Computed values

rhombohedral Ru-Rh-Co compound RuRhCo2 in R-3m
functional: RPBE
theoretical band gap: 0.00 eV

trigonal C1 N4 Ta2 V3 in P3m1
functional: PBE
theoretical band gap: 0.00 eV

monoclinic ordered W0.75Mo0.25Si2 in P2/m
functional: PBEsol
theoretical band gap: 0.00 eV

orthorhombic MgLiP (magnesium lithium phosphide) in Pnma
functional: PBEsol
theoretical band gap: 0.51 eV
experimental value: MgLiP (cubic MgAgAs type (C1b, half-Heusler), F-43m): band gap 2.3 eV (powder, 300 K, UV-Vis diffuse reflectance)

21R-SiC in R3m, +1.6% biaxial strain in the (0001) plane
functional: PBEsol
theoretical band gap: 1.64 eV
experimental value: unstrained SiC (21R, R3m): band gap 2.86 eV (exciton energy gap, at 4.2 or 6 K)

orthorhombic C1 N1 Ta1 W1 in Pmm2, -1.5% uniaxial strain along [001]
functional: rev-vdW-DF2
theoretical band gap: 0.00 eV

rhombohedral C1 Si1 W2 in R-3m, at 1.5 GPa
functional: PBE
theoretical band gap: 0.00 eV

cubic ordered Ge0.125Si0.875 in P-43m, -3.6% biaxial strain in the (001) plane
functional: LDA
theoretical band gap: 0.00 eV

wurtzite aluminium antimonide in P63mc
functional: HSE06
theoretical band gap: 1.64 eV
experimental value: AlSb (sphalerite, F-43m): band gap 1.6 eV (298 K)

monoclinic Ge4 S2 Se1 Te1 in Pm, -2% biaxial strain in the (001) plane
functional: LDA
remark: doubtful: the gap is so narrow that the bands may be crossed or inverted
theoretical band gap: 0.06 eV

Bi2Te3, sheet
functional: PBE
theoretical band gap: 0.94 eV

tetragonal ordered Hf0.5Zr0.5O2 in P-4m2
functional: PBE0@PBE
theoretical band gap: 6.99 eV

rhombohedral cadmium tin diarsenide in R3m
functional: PBE+D3(BJ)
theoretical band gap: 0.00 eV
experimental value: CdSnAs2 (I-42d): band gap 0.26 eV

rhombohedral Cu1 O1 Sb1 Se1 in R3m, at 2 GPa
functional: PBE0
theoretical band gap: 1.65 eV

chalcopyrite AGS in I-42d
functional: PBE
theoretical band gap: 0.91 eV
experimental value: band gap 2.73 eV

trigonal Pb3Ge13 (lead germanide) in P3m1
functional: r2SCAN+SOC
theoretical band gap: 0.00 eV